ZrSiC2 (P63mc) by PET-OMat-S+D3(BJ) (machine-learned potential) => lowest optical phonon at the zone centre (negative if imaginary) 46.17 cm⁻¹
Ta3SbO10 (P4mm, tetragonal), at a pressure of 9 GPa by HSE06@PBE => calculated band gap 3.58 eV
In4N2PSb (Cm), +2% biaxial strain in the (001) plane, other dimensions held by DFT (PBEsol) => density of states within about 0.2 eV of the Fermi level 0.231 states/eV per atom, energy relative to the unstrained cell 8.332 meV/atom, mean in-plane stress, positive in tension 2.961 GPa
molybdomenite (PbSeO3), -0.5% [100] uniaxial strain by rev-vdW-DF2 => volume 15.9 Å³/atom; vs measured: unstrained PbSeO3 (P21/m): volume 15.93 Å³/atom (diffraction)
MnPdTi2O6 (R3, rhombohedral) by DFT (PBE) (remark: doubtful) => density of states within about 0.2 eV of the Fermi level 0.839 states/eV per atom, spin polarisation near the Fermi level 12.85 %
ordered Hf0.25Zr0.5Ti0.25O2 (P2, monoclinic), sheared by +0.75% between the [010] and [001] axes by PBEsol+U (remark: doubtful) => hole mass (harmonic mean over directions) 2.977 m_e
AgHgAsS3 (Cc), -0.8% biaxial strain in the (010) plane by DFT (r2SCAN) => energy relative to the unstrained cell 0.622 meV/atom, mean in-plane stress, positive in tension -0.498 GPa
TiNbGe2 (Cmmm), at 7.5 GPa by DFT (r2SCAN) => density of states within about 0.2 eV of the Fermi level 0.445 states/eV per atom, mean Fermi velocity 4.557 10⁵ m/s